compound & symmetry & system & functional & remark & result & observed \\
\hline
hexagonal BN & P-6m2 & - & PBEsol & - & density of states within about 0.2 eV of the Fermi level 0.211 states/eV per atom; mean Fermi velocity 8.822 10⁵ m/s; energy relative to the wurtzite structure 2457 meV/atom & - \\
orthorhombic ordered PdGe0.5Si0.5 & C222 & - & PBEsol & - & density 8.619 g/cm³; mean distance to the nearest neighbour 2.493 Å; lattice constant a 3.060 Å; lattice constant b 8.222 Å; lattice constant c 4.803 Å; mean distance from the Pd site to its 6 nearest neighbours 2.599 Å & - \\
orthorhombic AgInS2 & Fdd2 & - & PBEsol & - & volume 23.8 Å³/atom & AgInS2 (R-3m): volume = 19.76 Å³/atom (diffraction) \\
trigonal TaTi2Si3C6 & P3m1 & - & PBE & doubtful: the average over energy may be far from the value at the Fermi level itself, and can even change the other way & density of states within about 0.4 eV of the Fermi level 0.179 states/eV per atom & - \\
hexagonal Ni3Fe & P-6m2 & - & SCAN & - & net moment 1.27 μB/atom & Ni3Fe (Cu3Au type, Pm-3m): saturation moment per atom = 1.2 μB (ordered, approximate) \\
tetragonal HfTa & P4/mmm & lattice fixed to that of NbTa & LDA & - & density of states within about 0.2 eV of the Fermi level 1.360 states/eV per atom & - \\
BiGaO3 & R-3 & - & SevenNet-0+D3(BJ) (machine-learned potential) & doubtful: it relaxed to a cell whose proportions differ from the given one's by over 8% & volume 13.4 Å³/atom & - \\
CoTe2 & Pa-3 & - & rev-vdW-DF2 & - & density of states within about 0.4 eV of the Fermi level 0.700 states/eV per atom; energy relative to the Pnnm structure 3.96 meV/atom & - \\
LaCd2Ge2 & P-3m1 & - & LAK & doubtful: it includes the strain energy of another functional's geometry & energy of formation -0.33 eV/atom & - \\
trigonal ordered Na0.75Li0.25S & P-3m1 & (0001) plane strained biaxially by -2.4% & SevenNet-l3i5+D3(BJ) (machine-learned potential) & - & energy relative to the unstrained cell 5.703 meV/atom; mean in-plane stress, positive in tension -2.076 GPa & - \\
NbW2S6 & - & sheet, +2.4% uniaxial strain along a shortest lattice vector, other dimensions held & PBEsol & - & calculated band gap 0.00 eV & - \\
rhombohedral CuCrS2 & R-3m & uniaxially strained by -2% along [0001] & PBEsol & - & volume 17.6 Å³/atom & unstrained CuCrS2 (R3m): volume = 16.35 Å³/atom (300 K, diffraction) \\